crystal & space group & case & theory & remark & result & experiment \\
\hline
CoPt$_{2}$Ni$_{4}$ & #160 & (11-20)-oriented surface, 3.9 Å film & DFT-PBEsol & - & magnetization M 0.85 μB/atom & - \\
Cd$_{7}$HgSe$_{7}$Te & #156 & - & r²SCAN+rVV10 & - & formation energy per atom -0.62 eV atom⁻¹ & - \\
LaUAs$_{2}$ & #123 & (110)-oriented surface, 8.8 Å film & DFT-PBEsol & - & magnetization M 0.64 μB/atom & - \\
MoCo$_{5}$ & #189 & - & PBEsol+DMFT & - & largest paramagnetic-state d-shell local moment at long times 0.432 μ_B; max. instantaneous d moment 1.778 μ_B; mass enhancement factor 1.734 & - \\
Ga$_{5}$N$_{2}$P$_{2}$As & #44 & (100)-oriented surface, 5.5 Å film & DFT-PBEsol & - & surface energy 0.99 J m⁻² & - \\
Sc$_{5}$S$_{2}$ & #15 & (110)-oriented surface, 11.0 Å film & HISS & - & electronic density of states near the Fermi level (within about 0.2 eV) 0.607 states/eV per atom & - \\
TiVMoCo & #99 & (110)-oriented surface, 4.3 Å film & DFT-PBEsol & - & electronic density of states near the Fermi level (within about 0.2 eV) 1.218 states/eV per atom & - \\
Mo$_{2}$S$_{2}$SeTe & #187 & - & HSE06+D3(BJ) & - & calculated largest energy gap near the Fermi level 0.610 eV; calculated energy gap between occupied and unoccupied states 0.610 eV & - \\
Ta$_{6}$Mo$_{5}$Co & #71 & (001)-oriented surface, 6.7 Å film & PBEsol+SOC & doubtful: it includes the strain energy of another functional's geometry & surface energy 3.15 J m⁻² & - \\
MoCo3Si5 & P3m1 & (11-20) surface, 5.7 Å film & r²SCAN+rVV10 & - & electronic density of states near the Fermi level (within about 0.2 eV) 0.524 states/eV per atom & - \\
Zr4PtCu & P4/mmm & (110) surface, 9.3 Å film & DFT-r2SCAN & - & electronic density of states near the Fermi level (within about 0.2 eV) 0.941 states/eV per atom & - \\
Pt3S4Te2 & C2/m & (010) surface, 11.3 Å film & DFT-r2SCAN & - & work function Φ 5.55 eV & - \\
Pb4SnSe2Te3 & I4mm & (100) surface, 6.7 Å film & WC & - & E$_{vac}$ − E$_{CBM}$ 3.98 eV & - \\
InGaTe3 & Cmc21 & - & DFT-r2SCAN & - & E$_{onset}$ (α = 10 μm⁻¹) 1.747 eV; reflectance (589 nm) 37.92 %; refractive index at 589 nm 3.948; k at 589 nm 0.977; refractive index at 193 nm 1.377 & - \\
BaSrMgSi2O7 & P21 & - & DFT-HSE06 & - & volume 14.6 Å³/atom & - \\
Pt$_{5}$B$_{2}$ & #15 & (110)-oriented surface, 9.0 Å film & DFT-PBEsol & - & electronic density of states near the Fermi level (within about 0.2 eV) 0.391 states/eV per atom & - \\
VPt2S3Se3 & Cm & - & rev-vdW-DF2 & - & electronic density of states near the Fermi level (within about 0.2 eV) 0.259 states/eV per atom; spin polarisation near the Fermi level 81.72 %; largest atomic spin magnetic moment 1.087 μ_B & - \\
CaMgAu$_{2}$ & #166 & (11-20)-oriented surface, 11.6 Å film & BLYP & doubtful: it includes the strain energy of another functional's geometry & surface energy 0.73 J m⁻² & - \\
Sr2Pb & Pnma & (001) surface, 10.1 Å film & DFT (LDA) & doubtful: it includes the strain energy of another functional's geometry & surface energy 0.70 J m⁻² & - \\
Y2IrNi & P21/m & (010) surface, 4.1 Å film & PET-OMat-S (machine-learned potential) & - & surface energy 1.25 J m⁻² & - \\
AuSn$_{4}$Sb & #15 & - & DFT-r2SCAN & - & electronic density of states near the Fermi level (within about 0.4 eV) 0.453 states/eV per atom & - \\
Ti$_{2}$FeIr & #123 & (110)-oriented surface, 8.4 Å film & DFT-r2SCAN & doubtful & work function Φ 4.41 eV & - \\
6R-TaS$_{2}$ & - & Pd-on-Ta substitution (Pd$_\text{Ta}$) (site 1 of 2), 1 in 8 & r²SCAN+SOC & doubtful: it includes the strain energy of another functional's geometry & energy of substitution 3.13 eV & - \\
Be$_{4}$ZnCd$_{3}$S$_{2}$Te$_{6}$ & #42 & - & DFT-HSE06 & - & density ρ 5.223 g cm⁻³; nearest-neighbor distance averaged over all atoms 2.477 Å; a-axis length 8.167 Å; b 8.251 Å; cell length c 23.94 Å; Cd–neighbour distance averaged over the 4 closest atoms 2.744 Å & - \\
Cu$_{2}$ZrTe$_{3}$ & #12 & (001)-oriented surface, 7.1 Å film & DFT (LDA) & - & work function Φ 4.43 eV & - \\
InBi & P4/nmm & P substituting for Bi, 25% P & DFT-PBEsol & - & a-axis length 4.770 Å; cell length c 4.887 Å; mean distance between the dopant and its 4 nearest neighbours 2.744 Å; relative change in mean atomic volume -4.752 % & - \\
BaCu$_{4}$As$_{2}$ & #166 & - & r²SCAN+SOC & - & electronic density of states near the Fermi level (within about 0.4 eV) 0.244 states/eV per atom & - \\
NiAg8In5 & Pm & neutral In vacancy (site 5 of 5), 28-atom cell & DFT-r2SCAN & - & electronic density of states near the Fermi level (within about 0.4 eV) 0.349 states/eV per atom & - \\
RhNiAl2 & Fm-3m & (110) surface, 16.6 Å film & DFT-PBEsol & - & electronic density of states near the Fermi level (within about 0.2 eV) 0.547 states/eV per atom & - \\
TiNi$_{2}$Al$_{3}$ & #123 & - & DFT-PBEsol & - & electronic density of states near the Fermi level (within about 0.4 eV) 0.565 states/eV per atom & - \\
ScInGaN$_{3}$ & #164 & Pb-on-Sc substitution (Pb$_\text{Sc}$), 1 in 8 & DFT-r2SCAN & - & energy of substitution 7.57 eV & - \\
rutile SnO$_{2}$ & #136 & - & SevenNet-0+D3(BJ) (machine-learned potential) & - & volume 12.4 Å³/atom & volume 11.92 Å³/atom (diffraction) \\